Computed values

We ran revPBE+D3 on K2Mg(CO3)2 in R-3m and found that its elastic constant C33 is 56.6 GPa, its elastic constant C44 is 9.7 GPa and its elastic constant C66 is 55.1 GPa.
We ran HSE06 on lanthanum copper oxysulfide in P4/nmm and found that its calculated band gap is 2.99 eV. When it is measured, the band gap is 3.1 eV (298 K).
We ran revPBE+D3 on defect chalcopyrite cadmium indium telluride and found that its lattice constant a is 6.201 Å and its lattice constant c is 12.378 Å. As measured, it has a = 6.205, c = 12.41 Å (defect chalcopyrite, 298 K).
When alpha-strontium metasilicate in C2/c is calculated with LDA, the volume is 14.2 Å³/atom. Experiment gives it a volume of 14.92 Å³/atom (293 K, diffraction).
We ran vdW-DF3-opt2 on orthorhombic osmium diboride in Pmmn and found that its elastic constant C33 is 765 GPa, its elastic constant C44 is 195 GPa and its elastic constant C66 is 192 GPa.
When wurtzite-stannite Cu₂CdSiS₄ is calculated with HSE06, the lattice constant a is 7.642 Å, the lattice constant b is 6.509 Å and the lattice constant c is 6.269 Å. Experiment gives Cu2CdSiS4 (Pmn21) a = 7.6, b = 6.48, c = 6.25 Å (diffraction, on the paper's own axes).
We ran PBE+U on cubic potassium cobalt trifluoride and found that its calculated band gap is 3.57 eV.
We ran SCAN on CePt in Cmcm (remark: in its own antiferromagnetic order) and found that its net moment is 0.00 μB/atom.